{"compound": "CrPS4", "system": "sheet", "method": "PET-OMat-S (machine-learned potential)", "formation energy [eV per atom]": -0.46}
{"compound": "AlPPd2Ti2", "space_group": "R3m", "method": "DFT (PBE)", "formation energy [eV per atom]": -0.61}
{"compound": "Ge4SiSn3", "space_group": "P3m1", "method": "optB88-vdW", "remark": "doubtful: it includes the strain energy of another functional's geometry", "formation energy [eV per atom]": 0.10}
{"compound": "CoPt3Ge2Si2", "space_group": "Pm", "method": "vdW-DF-cx", "formation energy [eV per atom]": -0.51}
{"compound": "HfSe2", "space_group": "Pa-3", "method": "DFT (PBEsol)", "remark": "doubtful: it includes the strain energy of another functional's geometry", "formation energy [eV per atom]": -1.02}
{"compound": "Co3NiSi4", "space_group": "R3", "method": "DFT-LDA", "remark": "doubtful: it includes the strain energy of another functional's geometry", "formation energy [eV per atom]": -0.67}
{"compound": "AsIn4PSb2", "space_group": "Pm", "method": "DFT (PBE)", "formation energy [eV per atom]": -0.17}
{"compound": "SnMoS4", "space_group": "P3m1", "method": "AM05", "remark": "doubtful: it includes the strain energy of another functional's geometry", "formation energy [eV per atom]": -0.40}
{"compound": "Cd3Se4Zn", "space_group": "R-3m", "method": "r2SCAN meta-GGA", "formation energy [eV per atom]": -0.62}
{"compound": "CdScV", "space_group": "I4mm", "method": "DFT (PBE)", "remark": "doubtful: it includes the strain energy of another functional's geometry", "formation energy [eV per atom]": 0.16}
{"compound": "NaSb", "space_group": "Fm-3m", "method": "r2SCAN meta-GGA", "formation energy [eV per atom]": 0.20, "expt.": "NaSb (P21/c): formation enthalpy = -66.2 kJ/mol, or -0.343 eV per atom (at 298 K)"}
{"compound": "GeO2Sn", "space_group": "Pma2", "method": "rev-vdW-DF2", "formation energy [eV per atom]": -1.33}
{"compound": "O8Si3Ti", "space_group": "Fmm2", "method": "DFT (PBEsol)", "formation energy [eV per atom]": -2.91}
{"compound": "C2HfNb", "space_group": "Fd-3m", "method": "MACE-MPA-0 (machine-learned potential)", "formation energy [eV per atom]": -0.81}
{"compound": "MgPb3Te6Zn2", "space_group": "P3m1", "method": "DFT-LDA", "remark": "doubtful: it includes the strain energy of another functional's geometry", "formation energy [eV per atom]": -0.28}
{"compound": "MoS5Se3W3", "space_group": "P3m1", "method": "rev-vdW-DF2", "formation energy [eV per atom]": -0.83}